First-principles data

WC run on TiFe4Al8 (I4/mmm), at 5 GPa finished: magnetic moment = 0.35 Bohr magnetons per atom
DFT (r2SCAN) run on Pt2Au3 (R-3m), at 4 GPa finished: relative volume change = -1.890 %
OFR2 run on W3HfC2N2 (R-3m, rhombohedral) finished: N(E) within ~0.2 eV of EF = 0.573 states/eV per atom
DFT (PBEsol) run on FeNb4Ta3 (P4/mmm, tetragonal), FM finished: mean atomic volume = 16.6 Å³ per atom
DFT-LDA run on WSn4C5 (P3m1) (remark: doubtful: it includes the strain energy of another functional's geometry) finished: formation enthalpy = 0.86 eV/atom
DFT (r2SCAN) run on In2CoNi2Pd (Cmmm, orthorhombic), constrained to the PdNi2AgIn2 lattice finished: average distance from each atom to its closest neighbor = 2.627 Å, mean distance d_avg of the 6 nearest atoms from the Co site = 2.678 Å
MACE-MPA-0 (machine-learned potential) run on Ba2SrInO (P4/mmm) finished: formation enthalpy = -1.28 eV/atom
DFT (r2SCAN) run on IrTa2Ge2 (P4/mbm, tetragonal) finished: N(E) within ~0.2 eV of EF = 0.734 states/eV per atom
SOGGA run on Lu3RuGa2Zn3 (P-62m) finished: mean atomic volume = 18.0 Å³ per atom
DFT-LDA run on C2Br3N (Cmc21), at 3 GPa finished: electron band mass = 1.20 m₀
DFT-LDA run on IrFe2 (C2/m, monoclinic) finished: magnetic moment = 1.57 Bohr magnetons per atom
DFT (PBEsol) run on Pb3STe2 (Immm), +1.5% biaxial strain in the (010) plane finished: hole conductivity effective mass (directional harmonic mean) = 0.122 m₀, total energy per atom referenced to zero strain = 5.533 meV per atom, direction-averaged in-plane stress σip (positive for tension) = 1.868 GPa
N12 run on ScTaCoSi2 (C2/m) finished: computed band-gap energy = 0.00 eV
MACE-MPA-0 (machine-learned potential) run on ZrCoZn5 (P4/mmm), -2.4% biaxial strain in the (001) plane, other dimensions held finished: total energy per atom referenced to zero strain = 13.18 meV per atom, direction-averaged in-plane stress σip (positive for tension) = -5.829 GPa
mTASK run on wolframite-type magnesium tungsten oxide (P2/c, monoclinic), (001) biaxial strain, ε = -0.5% finished: computed band-gap energy = 4.47 eV [experiment: unstrained MgWO4 (wolframite, monoclinic, P2/c): band gap = 4.06 eV]
r2SCANh run on ytterbium(II) iodide (Pnnm, orthorhombic) (remark: 4f levels left out) finished: computed minimum direct energy gap = 4.716 eV, median of the optical transition energies = 8.022 eV
SevenNet-0 (machine-learned potential) run on SnBeLi2 (F-43m, cubic) finished: longitudinal sound velocity vl (polycrystalline) = 4.609 km/s, transverse sound velocity vt of the polycrystalline aggregate = 1.865 km/s, elastic-constant Debye temperature TD = 255.9 K
PET-MAD-S 1.6 (machine-learned potential) run on AlZn2Y (P63/mmc, hexagonal) (remark: without LO-TO splitting) finished: highest-frequency Γ mode without LO–TO splitting = 294 cm^-1
hybrid DFT (HSE06) run on SiN2 (Pa-3), -2.4% uniaxial strain along [001] finished: ρ = 4.389 g/cm³, average distance from each atom to its closest neighbor = 1.580 Å, minimum first-shell distance around N = 1.449 Å, longest N bond length in the first coordination shell = 1.449 Å, strain averaged over the two transverse directions = 0.387 %
DFT (PBEsol) run on Ni6VGe6 (P6/mmm, hexagonal) (remark: without LO-TO splitting) finished: highest-frequency Γ mode without LO–TO splitting = 372 cm^-1
LMBJ run on NiGeO3 (R32, rhombohedral) finished: highest spin magnetic moment among all atomic sites = 1.809 μ_B
DFT (r2SCAN) run on TiNbN (P4/nmm), on the lattice of ZrNbN finished: average distance from each atom to its closest neighbor = 2.045 Å, mean distance d_avg of the 5 nearest atoms from the Ti site = 2.286 Å
rev-vdW-DF2 run on VZr2Pt2S10 (P-3m1) finished: formation enthalpy = -1.04 eV/atom
DFT (PBEsol) run on Ga3In2P4As (R3m, rhombohedral) finished: formation enthalpy = -0.27 eV/atom